First-principles data

formula; symmetry; case; method; remark; result; lab value
KNaTeBr6; P312; -; PET-OMat-S (machine-learned potential); -; "VRH shear modulus G 3.29 GPa; Hill-averaged Young's modulus 8.75 GPa; elastic tensor component C11 16.08 GPa; elastic tensor component C12 8.74 GPa; elastic tensor component C13 5.86 GPa; elastic tensor component C33 8.90 GPa"; -
(110)-oriented Mo2RuCu surface; P4mm, no. 99; thickness t = 4.5 Å; optB88-vdW; doubtful; DOS near E_F (about ±0.2 eV) 0.871 states/eV per atom; -
Au6Ag5Cu; Immm, no. 71; -; r2SCAN meta-GGA; -; DOS near E_F (about ±0.4 eV) 0.261 states/eV per atom; -
VAu8; I4/mmm; (001) surface, 8.0 Å film; HSE12s; not the ground state; calculated electronic band gap 0.00 eV; -
Pt4Pd5In4; P-1, no. 2; neutral palladium-site vacancy (VPd) (site 3 of 3), 26-site supercell, all Δμ = 0 relative to the elemental phases; DFT (PBEsol); -; formation energy 1.16 eV; -
lacunar spinel V4GaSe8; F-43m; (001) surface, 15.1 Å film; HSE06 hybrid DFT; doubtful; calculated electronic band gap 0.67 eV; bulk V4GaSe8 (cubic lacunar spinel, F-43m): band gap = 0.17 eV (single crystal, 300 K, infrared reflectivity)
NaLiBe2As2; P-3m1, no. 164; neutral antisite arsenic on the beryllium sublattice (AsBe), 54-site supercell, all Δμ = 0 relative to the elemental phases; r2SCAN meta-GGA; doubtful; formation energy 2.59 eV; -
MgIrRhAl; F-43m, no. 216; neutral aluminum-site vacancy (VAl), 32-atom simulation cell; r2SCAN meta-GGA; -; DOS near E_F (about ±0.4 eV) 0.419 states/eV per atom; -
Ca2Pt4CuGe3; P-4m2, no. 115; neutral platinum-site vacancy (VPt) (site 2 of 3), 30-site supercell, all Δμ = 0 relative to the elemental phases; HSE06 hybrid DFT; doubtful: it includes the strain energy of another functional's geometry; formation energy 1.38 eV; -
magnesium orthogermanate; Fd-3m, no. 227; -; DFT (PBEsol); -; V/N 10.1 Å^3/atom; volume = 10.01 Å³/atom (diffraction)
HfSnSe2Te2; P-3m1, no. 164; neutral antisite tin on the hafnium sublattice (SnHf), 24-atom simulation cell; rev-vdW-DF2; -; DOS near E_F (about ±0.4 eV) 0.248 states/eV per atom; -
(11-20)-oriented BaMgCu2 surface; R-3m, no. 166; thickness t = 4.5 Å; r2SCAN meta-GGA; -; "⟨d_NN⟩ 2.637 angstrom; film thickness (nucleus to nucleus) 2.790 angstrom; shortest interatomic distance d_min 2.412 angstrom"; -